First-principles data

r2SCAN meta-GGA run on Ca2Nb2O7 in P21 finished: piezoelectric coefficient e_33 along the direction of its maximum = 1.50 C m⁻², maximum longitudinal piezoelectric strain coefficient = 8.6 pC/N, largest g_33 over all crystal orientations = 27.8 mV m/N, largest shear piezoelectric strain constant = 10.4 pC/N, hydrostatic piezoelectric coefficient d_h = 3.7 pC/N, max. k_t² = 3.3 %
r²SCAN+rVV10 run on thallium zirconium telluride Tl4Zr3Te8 in P4132 finished: formation energy from the elements = -0.74 eV atom⁻¹
DFT (PBEsol) run on intermetallic ZrCd2 in I4/mmm finished: magnetic moment = 0.00 Bohr magnetons per atom
r2SCAN meta-GGA run on Hf2Nb9Tc in Pmma finished: magnetic moment = 0.00 Bohr magnetons per atom
phonons alone in r²SCAN, at 300 K run on V2GaC in P63/mmc, spin-orbit: if heavy finished: intrinsic (phonon-limited) resistivity ρ at 300 K = 21.80 μΩ-cm, electron λ_mfp (300 K, r2SCAN, any SOC correction applied) = 5.8 nm
r2SCAN meta-GGA run on zinc platinum oxide Zn2PtO4 in P2/c finished: phononic thermal conductivity κ_ph parallel to the crystallographic a axis at 300 K from the BTE at the r2SCAN level = 16.51 W/(m·K), component of the lattice thermal conductivity tensor along b at 300 K (DFT-r2SCAN, BTE) = 16.49 W/(m·K), κ_L,c(300 K) from DFT (r2SCAN) + phonon BTE = 18.50 W/(m·K), κ-weighted median phonon MFP (r2SCAN, BTE, 300 K) = 178.4 nm, directionally averaged lattice thermal conductivity κ_l at 300 K for a monoisotopic composition (Peierls–Boltzmann equation, r2SCAN) = 17.28 W/(m·K), 4-phonon to total scattering rate ratio for heat-carrying modes (phonon BTE, r2SCAN, 300 K) = 4.8 %
r²SCAN, with independent particles run on intermetallic RuGaAl in Fdd2, gap: own, wavelength: 365, period: 100, width: 30, height: 150 finished: film refractive index at 365 nm = 3.33, optical constant k of the film at 365 nm = 2.24
r²SCAN+U run on Pr2NpO4Se in R-3m (remark: 4f moments left out; the magnetic order is undecided) finished: highest magnetic moment on any atom = 2.70 Bohr magnetons, magnetisation μ_0M = 0.25 T, energy change from FM to the most stable non-FM ordering = 0.0 meV per magnetic atom
r2SCAN meta-GGA run on AlSBr in P213 finished: magnetic moment = 0.00 Bohr magnetons per atom
r2SCAN meta-GGA run on intermetallic HoScNi in Pnma finished: volumetric mass density = 7.24 g/cc, energy relative to competing phases = -2 meV per atom, electronic DOS g(E_F) = 0.92 per eV per atom
HSE06 hybrid DFT run on Ge13Si4 in Fd-3m finished: formation energy from the elements = 0.04 eV atom⁻¹
r²SCAN+rVV10 run on Ge2Te3 in P-31m, (0001) slab finished: ionization potential = 5.56 eV
r²SCANh run on bismuth pyrotitanate (Bi2Ti2O7) in Cc finished: theoretical E_g = 3.70 eV; vs experiment: Bi2Ti2O7 (pyrochlore, Fd-3m): band gap = 2.8 eV (approximate)
HSE06 hybrid DFT run on Ca2AsF3 in P2221 finished: theoretical minimum direct energy gap = 1.18 eV
r2SCAN meta-GGA run on c-hafnium dioxide finished: energy separation to the next conduction band at the CBM = 1.76 eV, closest approach in energy of the top valence band to the next lower band around the VBM = 1.44 eV, effective hole mass m_h* along the direction of smallest mass = 0.73 m0, m_h* along the heaviest direction = 0.73 m0, magnitude of the exchange splitting of the valence band edge = 0.00 eV, vertical energy spacing from the valence band edge to the next band below = 1.63 eV
r2SCAN meta-GGA run on ZnInSe2 in P3m1 finished: volumetric mass density = 5.13 g/cc, energy of cohesion = 2.93 eV atom⁻¹
r2SCAN meta-GGA run on KCu3Re6Te3S8 in R3c finished: formation energy from the elements = -0.54 eV atom⁻¹
r²SCAN+rVV10 run on strontium lanthanum oxide Sr2LaO3 in R-3m finished: volume-normalized absorption cross-section of a small spherical particle in water, averaged over λ = 400–700 nm = 4.8 μm² per μm³
HSE06 hybrid DFT run on LiCu3HfTiO6 in C2 finished: magnetic moment = 0.00 Bohr magnetons per atom
derived from AMSET without the carriers' screening of phonons (r²SCAN's bands fitted to HSE06's, with spin-orbit coupling), and from the phonons' Boltzmann equation (r²SCAN) run on Au3InO6 in C2/m finished: maximum n-type thermoelectric figure of merit at 900 K (κ_L scaled from 300 K) = 0.57
r2SCAN meta-GGA run on HoScPd in Pnma, (112) surface finished: surface energy σ = 1.26 J m-2
HSE06 hybrid DFT run on LiCuSb2Te4 in R3m finished: theoretical minimum direct energy gap = 0.92 eV
r2SCAN meta-GGA run on Co2PtAl3 in P-3m1, (0001) surface finished: WF = 4.84 eV
r²SCAN+U run on vanadium tungsten oxide V2WO8 in P21/c finished: atomic volume = 14.3 A^3/atom
r2SCAN meta-GGA run on ordered MgHf0.5Zr1.5N3 in P3m1 finished: atomic volume = 11.7 A^3/atom
r²SCAN+U+rVV10 run on nickel chromium oxide Ni6CrO8 in P-4m2 finished: atomic volume = 9.6 A^3/atom
r2SCAN meta-GGA run on WOsB2 in P-6m2 finished: volumetric mass density = 15.22 g/cc, energy relative to competing phases = 143 meV per atom, energy of cohesion = 7.30 eV atom⁻¹, electronic DOS g(E_F) = 0.20 per eV per atom
r²SCAN+rVV10 run on Ca3YCoHf6Ti5O28 in P1 finished: shear modulus = 94 GPa, Young modulus = 239 GPa
Boltzmann equation in r²SCAN run on tetragonal strontium molybdate finished: relative coherence contribution to the lattice thermal conductivity at 300 K (r2SCAN) = 7.00 %, κ_L,max/κ_L,min at 300 K (r2SCAN, BTE) = 1.17, smallest principal value of the lattice thermal conductivity tensor at 300 K from the Boltzmann transport equation with r²SCAN = 3.32 W/(m·K), mean relative phonon linewidth at 300 K (r2SCAN) = 2.1 %, average κ_L at 300 K (BTE, r2SCAN) = 3.70 W/(m·K); vs experiment: thermal conductivity = 4.04 W/(m K) (in the basal plane, 295 K, quoted from Flournoy and Brixner 1965)
r²SCAN+rVV10 run on ordered CuMgHg1.5Cd0.5GaTe5 in C2, (101) slab finished: surface energy σ = 0.38 J m-2
r2SCAN meta-GGA run on B2 VRu finished: rms Fermi velocity = 4.92 10⁵ m/s
G₀W₀@r²SCAN (with r²SCAN's spin-orbit coupling added) run on ordered Sn2SiTe0.25Se1.25S2.5 in P1 finished: theoretical G0W0+SOC direct band gap = 2.39 eV, theoretical difference between the direct and fundamental band gaps (G0W0+SOC) = 0.02 eV